Calculated properties

When Bi2Se3 (quintuple-layer structure, R-3m) is measured, the band gap is 0.3 eV (ARPES). Within HSEsol, bismuth triselenide (Bi₂Se₃) [P31c, trigonal] is found to have a calculated bandgap of 1.23 eV.